wurtzite ZnO in P63mc
functional: revPBE
remark: the highest polar mode's
frequency of the q = 0 transverse optical mode: 352 1/cm
experimental value: zone-centre TO phonon = 380 cm⁻¹ (wurtzite, A1, bulk, Raman)

B3 BeSe, at the r²SCAN equilibrium geometry
functional: B3LYP
calculated minimum vertical gap between the valence and conduction bands: 5.88 eV
experimental value: smallest direct gap = 5.5 eV (zincblende, direct gap at zone centre)

SnCu2S3 in Cc
functional: HSEsol
formation enthalpy: -0.46 eV per atom
experimental value: formation enthalpy = -263.8 kJ/mol (powder, measured enthalpy of 2CuS + SnS reaction)

A15 AuZr3
functional: revTPSS
formation enthalpy: -0.36 eV per atom

3C-SiC in F-43m
functional: r2SCAN+D4
cell volume per atom: 10.3 Å³ per atom
experimental value: volume = 10.35 Å³/atom (diffraction)

MnPSe3 in R-3
functional: r2SCAN+D3
remark: D3 may have made this false
calculated minimum vertical gap between the valence and conduction bands: 1.66 eV
experimental value: band gap = 2.29 eV (295 K, optical transmission)

Na2In2GeSe6 in Cc
functional: BLYP
formation enthalpy: -0.74 eV per atom

PbCl2-type ThS2 in Pnma
functional: vdW-DF3-opt2
cell volume per atom: 22.1 Å³ per atom
experimental value: volume = 22.29 Å³/atom (diffraction)